Computed values

compound & space group & case & functional & result & measured \\
\hline
wurtzite MgSe & P6$_3$mc, hexagonal & -1% biaxial strain in the (0001) plane & PBEsol & hole mass (harmonic mean over directions) 0.540 m_e; energy relative to the unstrained cell 1.259 meV/atom; mean in-plane stress, positive in tension -0.753 GPa & - \\
WC-type NbN & - & -2% biaxial strain in the (11-20) plane & PBEsol & volume 10 Å³ per atom & unstrained NbN (P-6m2): volume 10.44 Å³/atom (diffraction) \\